ScV2N2I [P-6m2] was studied in PET-OMat-S (machine-learned potential), where its Voigt–Reuss–Hill shear modulus equals 74.64 GPa, its isotropic Young's modulus in the Voigt–Reuss–Hill (VRH) scheme equals 183.1 GPa, its stiffness matrix element C11 equals 230.2 GPa, its stiffness matrix element C12 equals 56.40 GPa, its stiffness matrix element C13 equals 43.14 GPa and its stiffness matrix element C33 equals 258.6 GPa.
cubic perovskite PbCrO₃ (in the PbTiO₃ lattice) was studied in PET-OMat-S (machine-learned potential), where its Voigt–Reuss–Hill shear modulus equals 27.08 GPa, its isotropic Young's modulus in the Voigt–Reuss–Hill (VRH) scheme equals 75.12 GPa, its stiffness matrix element C11 equals 113.8 GPa, its stiffness matrix element C12 equals 109.7 GPa, its stiffness matrix element C44 equals 80.51 GPa and its polycrystalline Poisson's ratio ν (Hill average) equals 0.387.
Si4GeSn3 [R3m] was studied in PET-MAD-S 1.6 (machine-learned potential), where its Voigt–Reuss–Hill shear modulus equals 31.01 GPa, its isotropic Young's modulus in the Voigt–Reuss–Hill (VRH) scheme equals 79.42 GPa, its stiffness matrix element C11 equals 100.5 GPa, its stiffness matrix element C12 equals 38.33 GPa, its stiffness matrix element C13 equals 35.56 GPa and its stiffness matrix element C33 equals 124.7 GPa.
rock-salt PbSe [Fm-3m] was studied in PBEsol, where its Voigt–Reuss–Hill shear modulus equals 30.40 GPa, its isotropic Young's modulus in the Voigt–Reuss–Hill (VRH) scheme equals 76.85 GPa, its stiffness matrix element C11 equals 139.6 GPa, its stiffness matrix element C12 equals 11.62 GPa and its stiffness matrix element C44 equals 17.53 GPa. In the lab, it shows a shear modulus of 25.3 GPa (rock salt, ultrasonic sound velocity), a Young's modulus of 64.3 GPa (polycrystal, PECS sintered, resonant ultrasound spectroscopy), a C11 of 123.7 GPa (300 K), a C12 of 19.3 GPa (rock salt, 298 K) and a C44 of 15.9 GPa (300 K).
Within MACE-MPA-0 (machine-learned potential), trigonal Co₂PdSi₆ (cobalt palladium silicide) [P3̄m1] is found to have a Voigt–Reuss–Hill shear modulus of 51.35 GPa, an isotropic Young's modulus in the Voigt–Reuss–Hill (VRH) scheme of 140.3 GPa, a stiffness matrix element C11 of 249.2 GPa, a stiffness matrix element C12 of 133.0 GPa, a stiffness matrix element C13 of 141.2 GPa and a stiffness matrix element C33 of 246.2 GPa.
ScGaN2 [P4/mmm] was studied in PBE, where its Voigt–Reuss–Hill shear modulus equals 130.2 GPa, its isotropic Young's modulus in the Voigt–Reuss–Hill (VRH) scheme equals 317.9 GPa, its stiffness matrix element C11 equals 396.7 GPa, its stiffness matrix element C12 equals 53.00 GPa, its stiffness matrix element C13 equals 125.6 GPa and its stiffness matrix element C33 equals 305.9 GPa.
tetragonal Ta-Co-Al compound TaCo₂Al [P4/mmm] was studied in SevenNet-l3i5 (machine-learned potential) (remark: doubtful: it relaxed to a cell whose proportions differ from the given one's by over 8%), where its Voigt–Reuss–Hill shear modulus equals 55.18 GPa, its isotropic Young's modulus in the Voigt–Reuss–Hill (VRH) scheme equals 151.4 GPa, its stiffness matrix element C11 equals 234.2 GPa, its stiffness matrix element C12 equals 155.8 GPa, its stiffness matrix element C13 equals 193.9 GPa and its stiffness matrix element C33 equals 243.0 GPa.
Within GFN1-xTB (tight binding), Al2PAs [R3m] is found to have a Voigt–Reuss–Hill shear modulus of 33.56 GPa, an isotropic Young's modulus in the Voigt–Reuss–Hill (VRH) scheme of 86.57 GPa, a stiffness matrix element C11 of 122.2 GPa, a stiffness matrix element C12 of 47.35 GPa, a stiffness matrix element C13 of 37.91 GPa and a stiffness matrix element C33 of 127.4 GPa.
hexagonal HgZnTe₂ (mercury zinc telluride) [P6₃mc] was studied in Stillinger-Weber (force field), where its Voigt–Reuss–Hill shear modulus equals 17.08 GPa, its isotropic Young's modulus in the Voigt–Reuss–Hill (VRH) scheme equals 45.81 GPa, its stiffness matrix element C11 equals 77.62 GPa, its stiffness matrix element C12 equals 38.71 GPa, its stiffness matrix element C13 equals 32.90 GPa and its stiffness matrix element C33 equals 69.34 GPa.
Within PET-MAD-S 1.6+D3(BJ) (machine-learned potential), InGaAs2 [Amm2] is found to have a Voigt–Reuss–Hill shear modulus of 32.59 GPa, an isotropic Young's modulus in the Voigt–Reuss–Hill (VRH) scheme of 82.80 GPa, a polycrystalline Poisson's ratio ν (Hill average) of 0.270, a hardness (Vickers, empirical estimate) of 4.921 GPa, a speed of sound (longitudinal, polycrystalline) of 4.329 km/s and a transverse elastic wave velocity in the polycrystal of 2.429 km/s.
Within SevenNet-0 (machine-learned potential), cubic Rh-Co-Al compound RhCoAl₂ [Fm3̄m] is found to have a Voigt–Reuss–Hill shear modulus of 43.47 GPa, an isotropic Young's modulus in the Voigt–Reuss–Hill (VRH) scheme of 121.1 GPa, a stiffness matrix element C11 of 211.9 GPa, a stiffness matrix element C12 of 177.1 GPa, a stiffness matrix element C44 of 78.94 GPa and a polycrystalline Poisson's ratio ν (Hill average) of 0.393.
Within MACE-MPA-0 (machine-learned potential), trigonal MgCu₃O₄ (magnesium copper oxide) [P3m1] is found to have a Voigt–Reuss–Hill shear modulus of 21.21 GPa, an isotropic Young's modulus in the Voigt–Reuss–Hill (VRH) scheme of 60.25 GPa, a stiffness matrix element C11 of 166.4 GPa, a stiffness matrix element C12 of 129.1 GPa, a stiffness matrix element C13 of 99.39 GPa and a stiffness matrix element C33 of 154.1 GPa.
orthorhombic LuHf₂NbO₈ (lutetium hafnium niobium oxide) [Cmm2] was studied in MACE-MPA-0 (machine-learned potential), where its Voigt–Reuss–Hill shear modulus equals 89.34 GPa, its isotropic Young's modulus in the Voigt–Reuss–Hill (VRH) scheme equals 231.5 GPa, its polycrystalline Poisson's ratio ν (Hill average) equals 0.296, its speed of sound (longitudinal, polycrystalline) equals 6.175 km/s, its transverse elastic wave velocity in the polycrystal equals 3.326 km/s and its Debye temperature derived from elastic moduli equals 471.3 K.
FeCo2Ni [P4mm] was studied in EAM (force field), where its Voigt–Reuss–Hill shear modulus equals 58.17 GPa, its isotropic Young's modulus in the Voigt–Reuss–Hill (VRH) scheme equals 155.7 GPa, its stiffness matrix element C11 equals 272.8 GPa, its stiffness matrix element C12 equals 65.62 GPa, its stiffness matrix element C13 equals 145.7 GPa and its stiffness matrix element C33 equals 186.5 GPa.
hexagonal Hg₂SSe [P6₃mc] was studied in SevenNet-l3i5 (machine-learned potential), where its Voigt–Reuss–Hill shear modulus equals 12.71 GPa, its isotropic Young's modulus in the Voigt–Reuss–Hill (VRH) scheme equals 34.87 GPa, its stiffness matrix element C11 equals 62.97 GPa, its stiffness matrix element C12 equals 39.52 GPa, its stiffness matrix element C13 equals 33.27 GPa and its stiffness matrix element C33 equals 71.64 GPa.
cubic Mo-Cu-Pt compound Mo₆CuPt [Pm3̄] was studied in MACE-MPA-0 (machine-learned potential), where its Voigt–Reuss–Hill shear modulus equals 81.65 GPa, its isotropic Young's modulus in the Voigt–Reuss–Hill (VRH) scheme equals 224.4 GPa, its stiffness matrix element C11 equals 466.4 GPa, its stiffness matrix element C12 equals 212.1 GPa, its stiffness matrix element C44 equals 60.23 GPa and its polycrystalline Poisson's ratio ν (Hill average) equals 0.374.
Within PBEsol, zinc-blende GaP is found to have a Voigt–Reuss–Hill shear modulus of 53.55 GPa, an isotropic Young's modulus in the Voigt–Reuss–Hill (VRH) scheme of 132.9 GPa, a stiffness matrix element C11 of 135.5 GPa, a stiffness matrix element C12 of 60.44 GPa and a stiffness matrix element C44 of 67.97 GPa. When it is measured, the shear modulus is 56 GPa (polycrystal, 298 K), the Young's modulus is 142 GPa, the C11 is 140.5 GPa (zinc blende, 300 K), the C12 is 62.53 GPa (zincblende, single crystal, 300 K, n-type, 1-8e16 cm-3) and the C44 is 70.47 GPa (zincblende, single crystal, 300 K, n-type, 1-8e16 cm-3).
Within PBEsol, tetragonal InGaN₂ (indium gallium nitride) [P4̄m2] is found to have a Voigt–Reuss–Hill shear modulus of 73.92 GPa, an isotropic Young's modulus in the Voigt–Reuss–Hill (VRH) scheme of 191.9 GPa, a stiffness matrix element C11 of 282.4 GPa, a stiffness matrix element C12 of 60.44 GPa and a stiffness matrix element C13 of 130.2 GPa.
Within MACE-MPA-0 (machine-learned potential), triclinic Sn₂Ge₂SeS₂Te [P1] is found to have a Voigt–Reuss–Hill shear modulus of 10.48 GPa, an isotropic Young's modulus in the Voigt–Reuss–Hill (VRH) scheme of 26.43 GPa, an ω_max(Γ) of the simulation cell of 252.8 cm-1, a configurational energy relative to the ordered Pm structure containing 67% unlike pairs of 1.652 meV atom⁻¹, a polycrystalline Poisson's ratio ν (Hill average) of 0.260 and a speed of sound (longitudinal, polycrystalline) of 2.539 km/s.
Fe6PtAg [P4/mmm] was studied in PET-OMat-S (machine-learned potential) (remark: doubtful: it relaxed to a cell whose proportions differ from the given one's by over 8%), where its Voigt–Reuss–Hill shear modulus equals 46.84 GPa, its isotropic Young's modulus in the Voigt–Reuss–Hill (VRH) scheme equals 125.5 GPa, its stiffness matrix element C11 equals 188.8 GPa, its stiffness matrix element C12 equals 69.43 GPa, its stiffness matrix element C13 equals 127.5 GPa and its stiffness matrix element C33 equals 160.8 GPa.
CuAu-ordered Ga₂AsSb [P4̄m2] was studied in SevenNet-l3i5 (machine-learned potential), where its Voigt–Reuss–Hill shear modulus equals 23.36 GPa, its isotropic Young's modulus in the Voigt–Reuss–Hill (VRH) scheme equals 60.38 GPa, its stiffness matrix element C11 equals 82.66 GPa, its stiffness matrix element C12 equals 26.62 GPa, its stiffness matrix element C13 equals 36.39 GPa and its stiffness matrix element C33 equals 71.85 GPa.
Within PET-OMat-S+D3(BJ) (machine-learned potential), hexagonal GaTaC₂ (gallium tantalum carbide) [P6₃mc] is found to have a Voigt–Reuss–Hill shear modulus of 52.17 GPa, an isotropic Young's modulus in the Voigt–Reuss–Hill (VRH) scheme of 141.1 GPa, a stiffness matrix element C11 of 263.3 GPa, a stiffness matrix element C12 of 144.3 GPa, a stiffness matrix element C13 of 95.61 GPa and a stiffness matrix element C33 of 241.6 GPa.
Within PBE, monoclinic In₂Ga₃Sb₅ (indium gallium antimonide) [C2] is found to have a Voigt–Reuss–Hill shear modulus of 24.29 GPa, an isotropic Young's modulus in the Voigt–Reuss–Hill (VRH) scheme of 60.90 GPa, a polycrystalline Poisson's ratio ν (Hill average) of 0.254, a hardness (Vickers, empirical estimate) of 3.668 GPa, a speed of sound (longitudinal, polycrystalline) of 3.705 km/s and a transverse elastic wave velocity in the polycrystal of 2.129 km/s.
tetragonal Mn-Cd-Zn compound Mn₂CdZn [P4/mmm] was studied in PET-OMat-S (machine-learned potential), where its Voigt–Reuss–Hill shear modulus equals 42.76 GPa, its isotropic Young's modulus in the Voigt–Reuss–Hill (VRH) scheme equals 108.6 GPa, its stiffness matrix element C11 equals 124.2 GPa, its stiffness matrix element C12 equals 35.56 GPa, its stiffness matrix element C13 equals 71.77 GPa and its stiffness matrix element C33 equals 107.8 GPa.